DFT results

Compound	Space group	Case	Functional	Remark	Cell volume per atom [Å3/atom]	experiment
ordered Sn0.125Ge0.125Si0.75	P-42m, #111	at a pressure of 1 GPa	GFN1-xTB (tight binding)	-	23.0	-
InNi2Sb	P2_1, #4	-	PBE	-	17.2	-
L12 Au3Ni	Pm-3m, #221	uniaxial strain ε = +1.5% along [110]	PBEsol	-	15.7	-
BaCaNb2O6	P4/mmm	-	PBEsol	-	13.1	-
NiCo2Fe3	Cmmm, #65	-1% (001) biaxial strain	PBE	-	11.4	-
TiBa3O5	I4/mcm, #140	-	rigid-ion Morse (force field)	-	18.0	-
Sn2ZrBa3O9	Cmmm, #65	-2.25% (001) biaxial strain	PBE	-	14.4	-
ordered Mg0.5Zn0.5O	P3m1, #156	P3m1 ordered phase, 33% dissimilar pairs	MACE-MPA-0 (machine-learned potential)	-	12.3	-
C15 Pt2Na	Fd-3m, #227	at a pressure of 2.5 GPa	PBEsol	-	17.2	Pt2Na (Fd-3m) at ambient pressure: volume 17.45 Å³/atom (diffraction)
Zn3Bi2	Pn-3m	at 3 GPa	MACE-MPA-0 (machine-learned potential)	-	26.5	-
BaCaTi2O6	P4/mmm	-	PBE	-	12.4	-
CsCl-type RuSi	Pm-3m	-	r2SCAN	-	12.4	-
ordered Mg0.5Zn0.5SnO3	R3, #146	at a pressure of 6 GPa	PET-OMAD-S (machine-learned potential)	-	11.0	-
AlBiSc2O6	R3, #146	-	PBEsol	-	11.5	-
TaKF6	P4_2/mcm, #132	-	SevenNet-l3i5 (machine-learned potential)	-	17.8	-
HfSn3S8	C2/m	-	r²SCAN+D3(BJ)	-	22.9	-
ScVGe4	F222	-0.5% biaxial strain in the (010) plane	PBE	-	16.4	-
ScB7N8	P-6m2	-	PBE+D3(BJ)	-	9.9	-
BaSnZr2O6	Pmm2	-1% biaxial strain in the (001) plane	PET-MAD-S 1.6 (machine-learned potential)	-	14.6	-
Fe3Co8Pd	P2/m	-	PBEsol	-	11.0	-
ordered SnW0.5Mo0.5S4	Pmm2, #25	-3% (100) biaxial strain	rVV10	-	20.7	-
BiSbSTe2	R3m, #160	-1% (0001) biaxial strain	PBE+D3(BJ)	-	29.1	-
In3B3P5As	P3m1	-	MACE-MPA-0 (machine-learned potential)	-	18.9	-
ordered Sn0.5Si0.5O2	C2/m, #12	-	MACE-MPA-0 (machine-learned potential)	-	20.6	-
ZnK4CSe	R3m, #160	-	PET-OMat-S (machine-learned potential)	-	32.4	-
MgTe3	P-42_1m, #113	-3% (001) biaxial strain	PBEsol	-	31.9	-
PtSnS4	P-3m1, #164	-1% (0001) biaxial strain	PET-OMAD-S+D3(BJ) (machine-learned potential)	doubtful: it relaxed to a cell whose proportions differ from the given one's by over 8%	18.3	-
macedonite (TiPbO3)	-	uniaxial strain ε = +0.8% along [110]	PET-OMat-S (machine-learned potential)	doubtful: it relaxed to a cell whose proportions differ from the given one's by over 8%	14.0	unstrained TiPbO3 (P4mm): volume 12.63 Å³/atom (diffraction)
CoTi	Pm-3m, #221	-	PBEsol	not the ground state	12.7	-
PtFeMn	Fmm2, #42	-	PBE	-	13.0	-
TlKTeCl6	P4_2/mmc, #131	-	LDA	-	25.9	-
In2Ag	R3m, #160	uniaxial strain ε = -0.75% along [11-20]	PBE	-	23.9	unstrained In2Ag (I4/mcm): volume 22.17 Å³/atom (diffraction)